Simulation summary

BaSrLuBiO6 [P21] by hybrid DFT (HSE06) => mean atomic volume 15.0 A^3/atom
magnesium iron tin oxide Mg30FeSnO32 [P4/mmm] by r2SCAN+U => mean atomic volume 9.6 A^3/atom
half-Heusler FeNiSb by DFT (r2SCAN) => mean atomic volume 16.5 A^3/atom
Cr5(PO4)4 [P-1] by r2SCAN+U => mean atomic volume 12.0 A^3/atom
hafnium telluride HfTe3 [P21/m] by r2SCAN+D4 => mean atomic volume 29.5 A^3/atom
HfNiP [Pnma] by DFT (r2SCAN) => mean atomic volume 13.7 A^3/atom
LaNdTe3 [Pnma] by r2SCAN+rVV10 => mean atomic volume 33.5 A^3/atom
O1-LiTiS2 by DFT (r2SCAN) => mean atomic volume 16.1 A^3/atom; vs expt.: volume 16.03 Å³/atom (diffraction)
Ti2CdN [P63/mmc] by DFT (r2SCAN) => mean atomic volume 14.2 A^3/atom
niobium beryllium carbide Nb4BeC2 [P-3m1] by DFT (r2SCAN) => mean atomic volume 13.3 A^3/atom
tin oxide SnO [Cmce] by r2SCAN+rVV10 => mean atomic volume 17.7 A^3/atom; vs expt.: SnO (P4/nmm): volume 17.46 Å³/atom (diffraction)
titanium carbide Ti3C [Immm] by DFT (r2SCAN) => mean atomic volume 14.6 A^3/atom
Fe7Al12 intermetallic [P-1] by DFT (r2SCAN) => mean atomic volume 13.5 A^3/atom
2H-CaGe2 by DFT (r2SCAN) => mean atomic volume 23.4 A^3/atom
sodium neodymium molybdenum oxide NaNdMo2O8 [I-4] by DFT (r2SCAN) => mean atomic volume 13.4 A^3/atom
barium silicide BaSi [Cmcm] by optB86b-vdW => mean atomic volume 30.6 A^3/atom; vs expt.: volume 30.97 Å³/atom (diffraction)